DFT results

1. KCa(CO3)F (P-6m2): r²SCAN+rVV10 rigidity modulus 32 GPa, Young's modulus E 83 GPa
2. Sc2Zr3N4 (P-3m1, trigonal), dilute limit of Hg doping: DFT-r2SCAN ΔH_sol(Hg) 2.14 eV, enthalpy of solution of Hg at saturation 2.85 eV, change in crystal volume on incorporating a single mercury impurity 1.8 Å3
3. Y2CuSb4 (P-4m2, tetragonal): RPA on RPBE's orbitals, for r²SCAN+rVV10's lowest face RPA surface energy 0.84 J/m^2
4. Gd3AlTa12O36 (Cm, monoclinic), (100) surface plane: DFT-r2SCAN surface energy per unit area 1.03 J/m^2
5. LuMnSn2 (Pbam, orthorhombic), (001) surface plane: RPBE DFT-RPBE adsorption energy E_ads of H -0.60 eV, RPBE adsorption energy of OH -2.03 eV, ΔE(*H) − ΔE(*OH) (GGA-RPBE) 1.44 eV
6. Ca7PbZn24O32 (P1, triclinic), (001) surface plane: DFT-r2SCAN surface energy per unit area 0.67 J/m^2
7. BaSc2Te4 (Pnma, orthorhombic): r²SCAN+rVV10 net magnetic moment μ 0.00 μB/atom
8. Nb2ReB2 (P4/mbm, tetragonal), (301) surface plane: DFT-r2SCAN WF 4.30 eV
9. Na2PdSe2 (Cmc2_1, orthorhombic), start: r²SCAN: GW (G₀W₀@r²SCAN) calculated band gap 1.76 eV
10. Y15RuO16(O2)8 (Cm, monoclinic), (010) surface plane: DFT-r2SCAN surface energy per unit area 1.33 J/m^2
11. β-VTeO4 (P21/c): DFT-HSE06 mean atomic volume 14.2 A^3/atom; vs measured: volume 13.41 Å³/atom (diffraction)
12. Ir2NbAl (I4/mmm, tetragonal), (101) surface plane: DFT-r2SCAN WF 4.88 eV
13. Zr2BeSi (P21/m), (10-1) surface: RPBE DFT-RPBE adsorption energy E_ads of H -0.48 eV, RPBE adsorption energy of OH -1.549 eV, ΔE(*H) − ΔE(*OH) (GGA-RPBE) 1.07 eV
14. double perovskite barium nickel tungstate, (111) surface plane: r²SCAN+U+rVV10 IP 4.63 eV
15. Zn2SnSiAs4 (I-4, tetragonal): DFT-HSE06 calculated minimum direct band gap 1.37 eV, calculated band-gap energy (incl. SOC) 1.26 eV
16. CuHg2AlS4 (I-4): DFT-r2SCAN (remark: no self-trapped carrier was found) energy gain upon hole self-trapping 0.00 eV
17. SrAg5In7 (Imm2, orthorhombic): r²SCAN+rVV10 net magnetic moment μ 0.00 μB/atom
18. Mg2CdTe3 (Cc, monoclinic): r²SCAN+rVV10 (remark: no self-trapped carrier was found) energy gain upon hole self-trapping 0.00 eV
19. spinel cadmium indium oxide, (100) surface plane: DFT-r2SCAN E_ads (H2O, metal/metalloid ion site) -1.34 eV, E_ads (NH3, metal/metalloid ion site) -1.29 eV, adsorption energy difference (H2O minus NH3) at a metal or metalloid cation site -0.05 eV
20. MgFeGaO4 (Imma, orthorhombic): r²SCAN+U ρ_calc 4.78 g/cm3, ΔE vs. competing phases 38 meV per atom
21. TlI7 (P-1, triclinic): r²SCAN+rVV10 mean atomic volume 42.5 A^3/atom
22. LiBa2ReN4 (P2_1/m, monoclinic): DFT-r2SCAN net magnetic moment μ 0.00 μB/atom
23. TaSe (R-3m, rhombohedral): r²SCAN+D4 rigidity modulus 24 GPa, Young's modulus E 63 GPa
24. SrSi7N10 (Pc, monoclinic): PBE0 net magnetic moment μ 0.00 μB/atom